Simulation summary

TASK predicts that KV2O4(IO3)3 (Ima2) (on the r2SCAN structure) has a computed bandgap energy of 2.08 eV.

r2SCAN0 predicts that Sr2Bi2O5 (Pnma) has a computed bandgap energy of 4.21 eV.

RPBE predicts that Cd4As2I3 (Pa-3) has a computed bandgap energy of 1.12 eV.

Experiment gives YMnO3 (P63cm) an optical gap of 1.35 eV (powder, absorption edge). r2SCANh gives hexagonal YMnO3 (P63cm) a computed bandgap energy of 2.08 eV.

In experiments on Ba2InSbSe5 (Cmc21), the band gap is 1.92 eV (powder). revPBE predicts that Ba2InSbSe5 (Cmc21) has a computed bandgap energy of 0.86 eV.

In experiments on AgTe (Pnma), the band gap is 0.73 eV (orthorhombic). HSE06, corrected for spin-orbit coupling gives AgTe (Pnma) a computed bandgap energy of 0.72 eV.

r2SCANh gives La4FeSb2Se10 (Pbcm) a computed bandgap energy of 1.48 eV.

When Cu2ZnGeS4 (I-4) is measured, the optical gap is 1.85 eV (kesterite, powder, 298 K, direct-transition Tauc plot, synthesized with 5% sulfur excess, diffuse reflectance). LC-ωPBE gives kesterite Cu2ZnGeS4 (on the r2SCAN structure) a computed bandgap energy of 6.74 eV.

In the lab, BiSeI (Pnma) shows an optical gap of 1.29 eV (roughly, at an unstated temperature, by diffuse reflectance, on a single crystal). G0W0@r2SCAN predicts that BiSeI (Pnma) (on the r2SCAN+rVV10 structure) has a computed bandgap energy of 2.37 eV.

In the lab, Rh2O3 (R-3c) shows a band gap of 1.4 eV (I). rVV10 gives Rh2O3 (R-3c) a computed bandgap energy of 0.55 eV.

In the lab, MnP4 (monoclinic 8-layer (8L), C2/c) shows a band gap of 0.28 eV (single crystal, thermal gap, twice the resistivity activation energy, resistivity vs temperature). r2SCAN's gap plus its shift to 300 K, by r2SCAN's harmonic phonons, and in part a learned potential's expansion of a structure that it relaxed and DFT didn't predicts that 2-MnP4 (P-1) (on the r2SCAN structure) has a computed bandgap energy of 0.51 eV.

Experimentally, Cu2CdGeS4 (Pmn21) has a band gap of 2.05 eV (orthorhombic). PBE0 predicts that wurtzite-stannite Cu2CdGeS4 (Pmn21) (on the r2SCAN structure) has a computed bandgap energy of 2.34 eV.